First-principles data

We ran LDA on the (010) face of BAlN2 (Pmn2_1, no. 31) (15.1 Å film) and found that its electron affinity is 4.72 eV.
When a 2D slab of BiSrS2F (P4/nmm, no. 129) (2 layers) is calculated with rev-vdW-DF2, the electron affinity is 4.72 eV.
We ran r²SCAN on the (11-20) face of CuPt-ordered AlInP2 (R3m, no. 160) (4.0 Å film) and found that its electron affinity is 3.61 eV.
When a sheet of InSbSeTe2 is calculated with r²SCAN+D4, the electron affinity is 4.85 eV.
When a 2D slab of Al3GaIn2Te6 is calculated with revPBE (remark: doubtful), the electron affinity is 3.39 eV.
We ran HSE06@PBE on a 2D slab of CdI2-type HfS2 (2 layers) and found that its electron affinity is 4.76 eV.
We ran HSE06+D3(BJ) on the (11-20) face of B2AlAsSb2 (P3m1, no. 156) (7.6 Å film) and found that its electron affinity is 4.24 eV.
When a sheet of tetradymite-type Sb2SeTe2 (R-3m) (1 layer) is calculated with PBE+D3, the electron affinity is 4.21 eV.
We ran HSE06 on the point defect Hg_Ga in a sheet of AlGaO3 (1 in 7) (remark: doubtful) and found that its electron affinity is 8.75 eV.
We ran PBE+D3(BJ) on a 2D slab of TiHfS2Se2 (Pm, no. 6) (1 layer) and found that its electron affinity is 5.45 eV.
In experiments on InSe (layered, R3m), the electron affinity is 4.45 eV (few layers). We ran HSE06 on a sheet of gamma-InSe (R3m) (3 layers) and found that its electron affinity is 4.39 eV.
We ran r²SCAN on the (010) face of In5P2AsSb2 (Cm, no. 8) (6.5 Å film) and found that its electron affinity is 4.42 eV.
We ran PBE on the (100) face of Cd4PbSe5 (Imm2, no. 44) (4.4 Å film) and found that its electron affinity is 3.56 eV.
When a 2D slab of GaInS2 (R3m, no. 160) (3 layers) is calculated with revPBE+D3(BJ) (remark: doubtful), the electron affinity is 4.91 eV.
Experimentally, the (110) surface of InSb (F-43m) has an electron affinity of 4.59 eV (single crystal, (110) face, photoelectric threshold minus gap). We ran r²SCAN on the (110) surface of zinc-blende InSb (F-43m) (11.5 Å film) and found that its electron affinity is 3.90 eV.
We ran PBEsol+D3(BJ) on a 2D slab of GaInSe2 (R3m, no. 160) (3 layers) (remark: doubtful) and found that its electron affinity is 4.95 eV.
When BN (cubic, F-43m) is measured, the electron affinity is -0.3 eV. When a 2D slab of BN (P-6m2, no. 187) (3 layers) is calculated with SCAN, the electron affinity is 1.12 eV.
When the (100) face of MgHg2SeTe2 (I-4m2, no. 119) (4.6 Å film) is calculated with PBEsol+D3(BJ), the electron affinity is 4.25 eV.
We ran PBE on the (10-10) face of LiMgP (P-62m, no. 189) (22.7 Å film) and found that its electron affinity is 3.44 eV.
As measured, InP (F-43m) has an electron affinity of 4.38 eV (p-type). When the (10-10) surface of wurtzite InP (P63mc) (14.5 Å film) is calculated with PBEsol, the electron affinity is 4.35 eV.
We ran PBEsol on a sheet of FeCl3 (P312) (2 layers) and found that its electron affinity is 6.77 eV.
We ran PBEsol on the (010) face of NbAlO4 (Pbcn, no. 60) (16.9 Å film) and found that its electron affinity is 4.15 eV.
When the (10-10) face of AcN (P6_3mc, no. 186) (11.0 Å film) is calculated with PBEsol, the electron affinity is 1.96 eV.
We ran HSEsol on the (010) surface of Si3GeC2 (Cc) (15.1 Å film) and found that its electron affinity is 4.95 eV.
We ran PBE on a (001) film of ZnSnO3 (about 12 Å thick, with S for the outermost O) and found that its electron affinity is 5.82 eV.
We ran PBE on a 2D slab of Mo3Te2Se4 and found that its electron affinity is 3.78 eV.
In experiments on Bi2Te3 (R-3m), the electron affinity is 5.2 eV. We ran LDA on a 2D slab of Bi2Te3 (R-3m, no. 166) (1 layer) and found that its electron affinity is 4.38 eV.
When the (100) face of AlGa2As2Sb (Pmn2_1, no. 31) (6.2 Å film) is calculated with PBEsol, the electron affinity is 4.92 eV.
We ran PBE on the (11-20) face of NaGeN (P6_3mc, no. 186) (6.2 Å film) and found that its electron affinity is 2.33 eV.
When a 2D slab of Ga5InSe6 (Cm, no. 8) (1 layer) is calculated with LDA (remark: doubtful), the electron affinity is 4.11 eV.
When a 2D slab of 2H-WTe2 (2 layers) is calculated with PBE, the electron affinity is 3.60 eV.
When the (100) face of HfGeO4 (Cmmm, no. 65) (9.8 Å film) is calculated with HSE06@PBE, the electron affinity is 6.54 eV.